SrPbH2O2ClBr (No. 156), 2 + 2 superlattice
functional: r2SCAN
average volume per atom: 19.4 Å^3/atom

Ca2Co2SnSi (No. 99), 1 + 1 superlattice
functional: PBEsol
average volume per atom: 19.4 Å^3/atom

Ga2Se2Te (No. 109)
functional: SevenNet-0 (machine-learned potential)
average volume per atom: 30.5 Å^3/atom
observed: volume 28.26 Å³/atom (diffraction)

TaVIr2 (No. 123), 2 + 2 superlattice
functional: SOGGA
average volume per atom: 14.4 Å^3/atom

NiAs-type TiS
functional: PET-OMat-S (machine-learned potential)
average volume per atom: 14.8 Å^3/atom
observed: volume 15.18 Å³/atom (diffraction)

chalcopyrite ZnSnAs2
functional: r2SCAN
average volume per atom: 25.3 Å^3/atom
observed: volume 25.04 Å³/atom (diffraction)

SrCdSb2 (No. 129)
functional: PBEsol
average volume per atom: 28.3 Å^3/atom

La2Au2AlInGa4 (No. 25), 1 + 1 superlattice
functional: HISS
average volume per atom: 21.2 Å^3/atom

CaRhO (No. 131)
functional: SevenNet-l3i5 (machine-learned potential)
average volume per atom: 16.8 Å^3/atom

L12 CrPt3 (Pm-3m)
functional: PBEsol
average volume per atom: 14.4 Å^3/atom
observed: volume 14.52 Å³/atom (diffraction)

PbSiGe6C2 (No. 44), 1 + 1 superlattice
functional: GFN1-xTB (tight binding)
remark: doubtful: it relaxed to a cell whose proportions differ from the given one's by over 8%
average volume per atom: 18.6 Å^3/atom

Au4AgIn (No. 65)
functional: PET-OMat-S (machine-learned potential)
average volume per atom: 18.8 Å^3/atom

HfNbSi (Ima2)
functional: PBEsol
average volume per atom: 17.0 Å^3/atom

FeCo2Pt2Pd3 (No. 107), 1 + 1 superlattice
functional: MACE-MPA-0 (machine-learned potential)
average volume per atom: 14.1 Å^3/atom

rhombohedral WS2
functional: r2SCAN+D3(BJ)
average volume per atom: 18.0 Å^3/atom
observed: volume 17.74 Å³/atom (diffraction)

Ru2BiSb (No. 26), 1 + 1 superlattice
functional: SevenNet-0 (machine-learned potential)
average volume per atom: 19.8 Å^3/atom

NbVReMoB4 (No. 38), 2 + 2 superlattice
functional: PET-OMAD-S (machine-learned potential)
average volume per atom: 10.0 Å^3/atom

HfScRu (Pmmm), 1 + 1 superlattice
functional: PET-OMAD-S (machine-learned potential)
average volume per atom: 18.2 Å^3/atom

tetragonal rutile SnO2
functional: r2SCAN
average volume per atom: 12.1 Å^3/atom
observed: volume 11.91 Å³/atom (diffraction)

Ti2Cu5Ni5 (No. 47), 1 + 1 superlattice
functional: r2SCAN
average volume per atom: 11.6 Å^3/atom

CdTiAlGa (No. 47), 1 + 1 superlattice
functional: mBEEF
average volume per atom: 16.5 Å^3/atom

NbSe2H (No. 160)
functional: r2SCAN+D3(BJ)
average volume per atom: 16.8 Å^3/atom

LuNiAl2 (No. 63)
functional: SevenNet-l3i5 (machine-learned potential)
average volume per atom: 17.1 Å^3/atom

Cd2Ga2O5 (No. 160)
functional: MACE-MPA-0 (machine-learned potential)
average volume per atom: 13.1 Å^3/atom

Ba2CaMgCd2Sb2As2 (No. 8)
functional: PBEsol
average volume per atom: 28.8 Å^3/atom

Heusler Co2FeGa
functional: LDA
average volume per atom: 10.8 Å^3/atom
observed: volume 11.80 Å³/atom (diffraction)

Nb2AlGa (No. 13), 2 + 2 superlattice
functional: PET-OMat-S (machine-learned potential)
average volume per atom: 17.0 Å^3/atom

MoWAl10 (No. 150), 2 + 2 superlattice
functional: mBEEF
average volume per atom: 15.0 Å^3/atom

BaMgO4 (No. 5)
functional: r2SCAN
average volume per atom: 13.5 Å^3/atom

Mn2FeGe (No. 216)
functional: MACE-MPA-0 (machine-learned potential)
average volume per atom: 11.8 Å^3/atom

ZrO2 (No. 137)
functional: HSE06
average volume per atom: 11.2 Å^3/atom
observed: volume 11.13 Å³/atom (diffraction)

Ru2SiGe (No. 225), 1 + 1 superlattice
functional: PBEsol
average volume per atom: 12.9 Å^3/atom